Q: What does DD-RSH-CAM give for C$_{46}$H$_{44}$N$_6$O$_2$ (space group No. 2)?
A: The calculated E$_g$ is 1.79 eV.

Q: What does DFT (LDA) give for Ca2GeS3 (space group C2/c)?
A: The transverse elastic wave velocity in the polycrystal is 3.344 km s⁻¹ and the θ$_D$ from elastic constants is 401.4 K.

Q: What does DFT-PBEsol give for Al$_3$N$_2$As (space group No. 36) (+2.25% biaxial strain in the (001) plane)?
A: The V/N is 13.8 Å³/atom.

Q: What does MACE-MPA-0+D3(BJ) (machine-learned potential) give for Ag$_3$AsO$_3$ (space group No. 161) (-0.75% biaxial strain in the (0001) plane)?
A: The elastic strain energy is 0.458 meV atom⁻¹ and the mean in-plane stress (negative in compression) is -0.727 GPa.

Q: What does HSE06+D3(BJ) give for VSe$_2$ (space group No. 186) (remark: doubtful: it includes the strain energy of another functional's geometry)?
A: The heat of formation is -0.84 eV per atom.

Q: What does rev-vdW-DF2 give for HgI (space group No. 139) (at 1 GPa)?
A: The V/N is 33.7 Å³/atom.
Experiment gives HgI (I4/mmm) at ambient pressure a volume of 34.92 Å³/atom (150 K, diffraction).

Q: What does SevenNet-l3i5 (machine-learned potential) give for FeAuAs$_4$ (space group No. 10) (remark: doubtful: it relaxed to a cell whose proportions differ from the given one's by over 8%)?
A: The incompressibility is 115 GPa.

Task: estimate the DFT (LDA) result for HfTi$_3$C$_2$N$_2$ (space group No. 47) (+1% biaxial strain in the (001) plane).
Answer: density of states within about 0.2 eV of the Fermi energy 0.310 states/eV per atom

Q: What does DFT-r2SCAN give for Pt$_3$Ni$_4$Ge$_4$ (space group No. 156)?
A: The density of states within about 0.4 eV of the Fermi energy is 0.420 states/eV per atom.

Task: estimate the DFT-HSE06 result for In$_2$B$_3$P$_4$Sb (space group No. 8).
Answer: calculated E$_g$ 0.54 eV

Task: estimate the DFT-PBEsol result for Li2PbCrO4 (space group I-42m).
Answer: largest local spin magnetic moment μ$_{spin}$ 1.538 Bohr magnetons

Q: What does PET-OMat-S (machine-learned potential) give for ScAgCu4 (space group F-43m)?
A: The V/N is 14.2 Å³/atom.

Task: estimate the DFT-HSE06 result for MgCdTe$_2$ (space group No. 123).
Answer: elastic stiffness constant C$_{13}$ 33.09 GPa, elastic stiffness constant C$_{33}$ 91.91 GPa, elastic stiffness constant C$_{44}$ 26.63 GPa, Voigt-Reuss-Hill Poisson ratio ν$_{VRH}$ 0.275, longitudinal acoustic velocity (polycrystalline average) 3.854 km s⁻¹ and transverse elastic wave velocity in the polycrystal 2.146 km s⁻¹

Q: What does OFR2 give for ZrCuAl (space group No. 189)?
A: The calculated E$_g$ is 0.00 eV.

Q: What does DFT-HSE06 give for Rb2MnFeC6N6 (space group Fm-3m) (-1% uniaxial strain along [111])?
A: The largest local spin magnetic moment μ$_{spin}$ is 1.003 Bohr magnetons.

Q: What does HSE06+D3(BJ) give for C$_{20}$H$_{12}$As$_4$S$_4$ (space group No. 15) (remark: without LO-TO splitting)?
A: The highest-frequency Γ mode without LO–TO splitting is 3261 cm^-1.

Q: What does DFT-HSE06 give for RbKBa$_2$P$_2$ (space group No. 115)?
A: The elastic stiffness constant C$_{33}$ is 48.76 GPa, the elastic stiffness constant C$_{44}$ is 8.30 GPa, the Voigt-Reuss-Hill Poisson ratio ν$_{VRH}$ is 0.302, the longitudinal acoustic velocity (polycrystalline average) is 3.472 km s⁻¹, the transverse elastic wave velocity in the polycrystal is 1.850 km s⁻¹ and the θ$_D$ from elastic constants is 182.8 K.

Task: estimate the HSE03 result for AlInSi$_2$S$_6$ (space group No. 149).
Answer: calculated E$_g$ 2.51 eV

Q: What does DFT-PBEsol give for Sc$_4$CGa$_2$ (space group No. 139)?
A: The density of states within about 0.2 eV of the Fermi energy is 0.403 states/eV per atom, the elastic stiffness constant C$_{11}$ is 190.2 GPa, the elastic stiffness constant C$_{12}$ is 13.89 GPa, the elastic stiffness constant C$_{13}$ is 53.79 GPa, the elastic stiffness constant C$_{33}$ is 128.1 GPa and the elastic stiffness constant C$_{44}$ is -7.76 GPa.

Q: What does rev-vdW-DF2 give for TeSe$_3$O$_8$ (space group No. 6) (+2% uniaxial strain along [010], other dimensions held)?
A: The optical absorption threshold at 10 per micron is 3.652 eV, the reflectivity R(λ = 589 nm) is 17.25 %, the refractive index at 589 nm is 2.420, the extinction coefficient k at 589 nm is 0.000, the refractive index at 193 nm is 1.692 and the extinction coefficient k at 193 nm is 1.591.

Task: estimate the rev-vdW-DF2 result for Ba$_3$Sr$_3$SnPb$_2$Ge$_3$ (space group No. 5).
Answer: density of states within about 0.4 eV of the Fermi energy 0.451 states/eV per atom

Q: What does DFT-PBEsol give for HfWZr$_2$C$_4$ (space group No. 166)?
A: The heat of formation is -0.73 eV per atom.

Q: What does rVV10 give for C$_6$F$_4$I$_2$ (space group No. 14) (-1% biaxial strain in the (001) plane)?
A: The electron effective mass m* is 0.63 m_e.

Q: What does HSE06+D3 give for Bi$_2$Si$_3$Se$_9$ (space group No. 176)?
A: The calculated density is 4.674 g cm⁻³, the mean NN distance is 2.326 Å, the cell length a is 8.898 Å, the unit-cell parameter c is 12.57 Å and the mean distance between the Se site and its first-shell neighbors is 2.268 Å.